Simulation summary

Calculations on an AgPtZr4(110) slab (#123) (9.4 Å film) with r2SCAN yield a DOS within ~0.2 eV of EF of 1.013 states/eV per atom.

Calculations on Pb2Cd2SnSe5 (R-3m) with HSE06 yield a formation energy from the elements of -0.56 eV per atom.

With PET-MAD-S 1.6 (machine-learned potential), we obtain for the (110) surface of Zr2Cu (I4/mmm) (11.3 Å film) a surface energy of 1.87 J m-2.

Calculations on Zn7S6Te (R3m) with r2SCAN0 yield a calculated widest gap in the density of states around EF of 2.054 eV and a calculated energy gap between occupied and unoccupied states of 2.054 eV.

With r2SCAN, we obtain for Pb on the Si site (site 2 of 2) in ordered TiPtGe0.6Si0.4 (#8) (1 in 6) a cell parameter a of 7.279 Å, a b-axis lattice constant of 4.202 Å, a unit-cell parameter c of 17.34 Å, a mean dopant-site bond length (CN = 4) of 2.717 Å and a relative change in volume per atom of 1.456 %.

Calculations on ordered PbSnTe0.5S1.5 (#123) with SevenNet-0 (machine-learned potential) yield a bulk elastic modulus of 47 GPa.

Calculations on the neutral Zn vacancy in ordered Mg0.25Cd0.5Zn0.25Se (#111) (32-atom cell, from the pure elements) with LDA (remark: doubtful: it includes the strain energy of another functional's geometry) yield a formation energy E_f of 3.79 eV.

With r2SCAN+rVV10, we obtain for Cu substituting for Si in HfNi2Si2 (I4/mmm) (1 in 10) a DOS within ~0.4 eV of EF of 0.584 states/eV per atom.

With LDA, we obtain for Zr3As2 (#62) (remark: doubtful: it includes the strain energy of another functional's geometry) a formation energy from the elements of -1.16 eV per atom.

With TM, we obtain for Sn on the Cr site in Cr3Si (#223) (1 in 24) a DOS within ~0.4 eV of EF of 0.729 states/eV per atom.

With r2SCAN, we obtain for ordered K0.25Rb0.75LiTe (#107) a calculated band gap of 2.90 eV.

With PBEsol+D3, we obtain for BaAu2GaAl (I-4m2) a DOS within ~0.2 eV of EF of 0.564 states/eV per atom.

With HSEsol, we obtain for Sr on the Hf site in Hf2Ge (#140) (1 in 16) a DOS within ~0.4 eV of EF of 0.414 states/eV per atom.

Calculations on Sc2PBi (#160) with PET-OMAD-S (machine-learned potential) (remark: without LO-TO splitting) yield a highest phonon wavenumber at q = 0 (without LO–TO splitting) of 341 cm-1.

With optPBE-vdW, we obtain for a Sc6As2S(110) slab (#12) (7.0 Å film) a vacuum work function of 3.60 eV.

Calculations on Al5Ni3Pt2 (#10) with PBEsol yield a calculated band gap of 0.00 eV.

Calculations on the (001) surface of Ti2Ni (I4/mmm) (14.4 Å film) with r2SCAN yield a calculated band gap of 0.00 eV.

Calculations on the neutral In vacancy in InFe3 (#194) (24-atom cell, In-rich) with PET-OMat-S (machine-learned potential) yield a formation energy E_f of 2.38 eV.

Calculations on an atomically thin sheet of Ga2Se5 (#12) (2 layers) with HSE06+D3 yield an ionization potential of 5.89 eV.

With r2SCAN, we obtain for an AlLa2Si(100) slab (#11) (11.7 Å film) a DOS within ~0.2 eV of EF of 1.133 states/eV per atom.

Calculations on Bi substituting for Sb in AuSb (R-3m) (1 in 14) with r2SCAN yield a cell parameter a of 4.133 Å, a unit-cell parameter c of 19.21 Å, a mean dopant-site bond length (CN = 3) of 2.835 Å and a relative change in volume per atom of 0.704 %.

In the lab, BN (hexagonal (layered), P63/mmc) shows a smallest direct gap of 6.42 eV (film, 300 K, photocurrent excitation spectroscopy). Calculations on a sheet of h-BN (P63/mmc) (2 layers) with r2SCAN yield a calculated minimum direct band gap of 5.379 eV.

Calculations on Sn2Ti2Sc2N (#139) with r2SCAN yield an atomic volume of 18.5 Å^3/atom.

Calculations on a film, in (100) orientation, of Pt2MgCa2 (about 9 Å thick, with Ba for the outermost Ca) with PBEsol yield a vacuum work function of 2.39 eV.

Calculations on a LiRbSe(100) slab (#129) (11.4 Å film) with PBEsol yield an ionization potential of 4.00 eV.

Calculations on Au on the Cu site in CuAgSc4 (#123) (1 in 4) with HSE06 yield a DOS within ~0.4 eV of EF of 0.731 states/eV per atom, a spin polarization P close to the Fermi level of 6.21 %, a cell spin magnetic moment of 10.01 μ_B and a max. atomic spin moment ms of 0.449 μ_B.

Calculations on a neutral Mn-on-Sr antisite in Sr2MnS2F2 (P-4m2) (28-atom cell) with PBEsol yield an average outward breathing displacement of the defect's nearest neighbours of -0.137 Å and a max. displacement of host atoms of 0.154 Å.

Experimentally, Ti2Sr3O7 (I4/mmm) has a band gap of 3.2 eV (layered perovskite). Calculations on Ruddlesden–Popper Ti2Sr3O7 (#139) with GAM yield a calculated widest gap in the density of states around EF of 1.813 eV and a calculated energy gap between occupied and unoccupied states of 1.813 eV.

Calculations on Nb6TaC2N5 (#187) with mBEEF yield a DOS within ~0.4 eV of EF of 0.369 states/eV per atom.

Calculations on the neutral Al vacancy in AlAgGeS4 (#82) (35-atom cell, from the pure elements) with PBEsol yield a formation energy E_f of 5.72 eV.

With HSE06, we obtain for Ti5HfN5 (#12) a DOS within ~0.4 eV of EF of 0.340 states/eV per atom, a Voigt–Reuss–Hill shear modulus of 151.8 GPa, a Young's modulus (Voigt–Reuss–Hill average) of 381.0 GPa and a ν_VRH of 0.255.

With OFR2, we obtain for the neutral Ti vacancy in Ti2Al4C5 (#166) (33-atom cell) a DOS within ~0.4 eV of EF of 0.326 states/eV per atom.